Simulation summary

## moissanite-6H (carborundum), relaxed from P63mc
DFT-PBE results
cell parameter a: 3.100 Å
c-axis lattice parameter: 15.21 Å
density: 3.156 g/cc
mean NN distance: 1.898 Å
minimum nearest-neighbour distance for Si: 1.897 Å
measured: a = 3.073, c = 15.07 Å (α, hexagonal), density = 3210 kg/m³ (6H, 300 K)

## Au2Bi (Fd-3m)
DFT-PBE results
cell parameter a: 8.080 Å
density: 15.19 g/cc
mean NN distance: 3.021 Å
measured: a = 7.96 Å (C15 (Cu2Mg type), diffraction), density = 15.891 g/cm³ (maldonite, Cu2Mg type, 298 K, X-ray density)

## chalcopyrite silver indium disulfide (I-42d)
DFT (r2SCAN) results
cell parameter a: 5.897 Å
c-axis lattice parameter: 11.33 Å
density: 4.836 g/cc
mean NN distance: 2.501 Å
minimum first-shell distance around Ag: 2.562 Å
longest Ag bond length in the first coordination shell: 2.562 Å
measured: a = 5.829 Å, density = 5 g/cm³ (chalcopyrite, low-temperature form)

## Ba2HfO4 (I4/mmm), -3% uniaxial strain along [001]
DFT-PBEsol results
cell parameter a: 4.175 Å
c-axis lattice parameter: 13.04 Å
density: 7.558 g/cc
mean NN distance: 2.208 Å
minimum first-shell distance around O: 2.060 Å
longest O bond length in the first coordination shell: 2.087 Å